## tetragonal calcium titanate (I4/mcm)
HSE06 results
atomic volume: 11.1 Å³/atom
experimental value: volume = 11.76 Å³/atom (298 K, diffraction)

## trigonal Bi1 La3 Se2 (P-3m1), at 1.5 GPa
PET-OMat-S (machine-learned potential) results
atomic volume: 30.4 Å³/atom

## tetragonal Bi2 I1 La1 O4 (P4/mmm)
MS2 results
atomic volume: 19.3 Å³/atom
experimental value: volume = 19.32 Å³/atom (diffraction)

## Li3ClI2 (Imm2)
SCAN+rVV10 results
atomic volume: 27.4 Å³/atom

## NiAs-type niobium monosulfide, at 2.5 GPa
BLYP results
atomic volume: 16.5 Å³/atom
experimental value: NbS (P63/mmc) at ambient pressure: volume = 15.42 Å³/atom (diffraction)

## triclinic C12H10P2Te2 (P1)
HSE06+D3 results
atomic volume: 14.0 Å³/atom

## CdI2-type vanadium ditelluride, biaxially strained by +1.5% in the (0001) plane
rev-vdW-DF2 results
atomic volume: 25.0 Å³/atom
experimental value: unstrained VTe2 (C2/m): volume = 24.47 Å³/atom (diffraction)

## CsCl-type NiTi, at 8 GPa
MEAM (force field) results
atomic volume: 12.8 Å³/atom
experimental value: NiTi (P21/m) at ambient pressure: volume = 13.73 Å³/atom (diffraction)

## rhombohedral Hf1 O6 Si1 Zn2 (R3)
r²SCAN results
atomic volume: 10.0 Å³/atom

## orthorhombic S3 Se1 Sn4 (Amm2)
rev-vdW-DF2 results
atomic volume: 24.8 Å³/atom

## rhombohedral Cr2 Ni1 O6 Sn1 (R3), biaxially strained by +1.5% in the (11-20) plane
r²SCAN results
atomic volume: 10.6 Å³/atom

## CsBr3 (R-3m)
MS2 results
atomic volume: 59.6 Å³/atom

## hexagonal Ba4 O9 Ta2 (P6_3/m), uniaxial [1-100] strain of +1.2%
PBEsol results
atomic volume: 17.4 Å³/atom
experimental value: unstrained Ba4 O9 Ta2 (P63/m): volume = 17.83 Å³/atom (diffraction)

## MnFe7 (Fm-3m)
HSE06 results
atomic volume: 13.2 Å³/atom

## trigonal Ge1 In1 O3 (P-31m)
r²SCAN results
atomic volume: 14.7 Å³/atom

## rhombohedral Cu1 P1 Se1 Te1 (R3m)
mBEEF results
atomic volume: 24.1 Å³/atom

## tetragonal C1 Hf4 Mo1 N4 (I4mm)
PBEsol results
atomic volume: 11.2 Å³/atom

## trigonal C6 Si2 Ta3 Ti1 (P3m1)
BEEF-vdW results
atomic volume: 12.9 Å³/atom

## 27H-silicon carbide, uniaxial [11-20] strain of -0.5%
MACE-MPA-0 (machine-learned potential) results
atomic volume: 10.5 Å³/atom
experimental value: unstrained SiC (R3m): volume = 10.35 Å³/atom (diffraction)

## monoclinic Ag2 Pd1 Sn1 (P2_1/m)
PET-OMAD-S (machine-learned potential) results
atomic volume: 17.2 Å³/atom

## Sc3Zn4Si2 (P-62m)
AM05 results
atomic volume: 16.1 Å³/atom

## trigonal Br2 Cl1 K3 (P-3m1)
LDA results
atomic volume: 30.9 Å³/atom

## LaRu2Zn2C (P4/mmm)
optB88-vdW results
atomic volume: 16.0 Å³/atom

## rhombohedral Bi1 Ge3 Sc1 Te6 (R3m)
r²SCAN+rVV10 results
atomic volume: 29.7 Å³/atom

## tetragonal Hg4 Se1 Te4 Zn1 (I-4m2), biaxially strained by -2% in the (001) plane
SOGGA results
atomic volume: 31.2 Å³/atom

## monoclinic Na2 Sb1 Sc1 Te4 (P2/m)
PET-OMat-S (machine-learned potential) results
atomic volume: 31.0 Å³/atom

## tetragonal Ba1 Ni1 P2 V1 (I-4m2), biaxially strained by +1% in the (001) plane
MACE-MPA-0 (machine-learned potential) results
atomic volume: 19.8 Å³/atom

## Ga3AlSe3S (P3m1), +0.75% biaxial strain in the (0001) plane
rev-vdW-DF2 results
atomic volume: 24.4 Å³/atom

## Pd3Au2AgIn2 (R3m)
PBEsol results
atomic volume: 16.7 Å³/atom

## trigonal Mo4 Ta3 V2 (P-3m1)
HSE06 results
atomic volume: 15.6 Å³/atom

## hexagonal Co3 Cu1 (P-6m2)
MACE-MPA-0 (machine-learned potential) results
atomic volume: 11.2 Å³/atom

## tetragonal B1 Ga1 Zr4 (P4/mcc)
PET-OMAD-S (machine-learned potential) results
atomic volume: 17.8 Å³/atom